Simulation summary

Compound; Space group; System; Functional; Remark; Volume [Å^3/atom]; observed
cubic Ge2 Mg1 O6 Te1; No. 225; -; DFT (PBEsol); -; 11.7; -
hexagonal C2 Si1 Zr1; No. 186; -; DFT (PBE); -; 13.5; -
cubic Ag1 Cu2 Sn1; No. 216; -; DFT-LDA; -; 14.9; -
monoclinic O2 Si1; No. 5; under biaxial strain of -2% in the (001) plane; non-SCC DFTB (tight binding); -; 15.8; unstrained O2 Si1 (P3221): volume = 13.03 Å³/atom (diffraction)
trigonal Au2 Bi1 In2; No. 156; -; r2SCAN meta-GGA; -; 24.9; -
orthorhombic O9 Pb3 Ti2 Zr1; No. 35; -; DFT (PBE); -; 14.2; -
tetragonal S5 Ta1 V1; No. 107; -; DFT (PBE); -; 31.4; -
rhombohedral B2 Mn1 O6 V1; No. 148; -; MACE-MPA-0 (machine-learned potential); -; 9.8; -
monoclinic Ge1 Si7 Sn4; No. 6; under biaxial strain of -1% in the (001) plane; DFT (PBEsol); -; 24.2; -
orthorhombic Au2 O3; No. 43; +0.8% [001] uniaxial strain; AM05; -; 13.2; unstrained Au2 O3 (Fdd2): volume = 12.95 Å³/atom (diffraction)
tetragonal Fe1 Pt3; No. 123; under biaxial strain of +1.5% in the (001) plane; SevenNet-l3i5 (machine-learned potential); -; 15.0; unstrained Fe1 Pt3 (Pm-3m): volume = 14.42 Å³/atom (diffraction)
trigonal C2 Mo1 Si1; No. 156; under biaxial strain of -0.75% in the (0001) plane; PET-OMat-S (machine-learned potential); -; 11.5; -
hexagonal C1 Mo1; No. 194; -; DFT-LDA; -; 10.1; -
trigonal Ca2 H6 Pb1; No. 164; -; DFT (PBE); -; 14.0; -
PbCdSSe; P-6m2; at 6 GPa; PBEsol+D3(BJ); -; 26.8; -
GaAlBi2; P3m1; -; PET-MAD-S 1.6 (machine-learned potential); -; 32.2; -
GaAlP2; P-4m2; -; rev-vdW-DF2; -; 20.8; -
orthorhombic Mo1 Nb1 P3 Ta1; No. 38; -2% [100] uniaxial strain; r2SCAN meta-GGA; -; 15.3; -
Heusler MnCo2Si; -; -; DFT (PBE); -; 11.2; volume = 11.09 Å³/atom (diffraction)
tetragonal Ge1 Hf2 O8 Si1; No. 82; -; r2SCAN meta-GGA; -; 10.0; -
trigonal Mo1 N2 Ta1; No. 164; under biaxial strain of -1.6% in the (10-10) plane; PET-OMAD-S (machine-learned potential); -; 10.0; -
trigonal As1 In2 N1; No. 156; under biaxial strain of +0.5% in the (0001) plane; PBE+D3; -; 22.2; -
orthorhombic Mn1 Nb1 O4; No. 65; pressurized to 15 GPa; CHGNet 0.3.0 (machine-learned potential); doubtful: it relaxed to a cell whose proportions differ from the given one's by over 8%; 10.7; -
rhombohedral Ba1 Cl1 Ge1 Hf1; No. 160; -; DFT (PBEsol); -; 25.6; -
tetragonal C2 Cd1 Co6 Ti1; No. 123; -; MACE-MPA-0 (machine-learned potential); -; 10.8; -
columbite-type SnO2; -; under biaxial strain of +1% in the (010) plane; rigid-ion Morse (force field); -; 12.0; unstrained SnO2 (P42/mnm): volume = 11.91 Å³/atom (diffraction)
rhombohedral Cd1 Mg1 O5 Zn3; No. 160; -; r2SCAN meta-GGA; -; 12.7; -
cubic Laves phase ZrFe2; -; -; r2SCAN meta-GGA; -; 14.9; volume = 14.83 Å³/atom (diffraction)
orthorhombic ordered W0.5Mo0.5; No. 65; -; PET-OMat-S (machine-learned potential); -; 16.0; -
rhombohedral O3 Sn1 Zn1; No. 160; under biaxial strain of +1.2% in the (0001) plane; r2SCAN+rVV10; -; 11.8; -
ScInN2; P-6m2; -; DFT (PBEsol); -; 13.9; -
Mn6RuPtN2; P4/mmm; -; DFT (PBE); doubtful; 11.7; -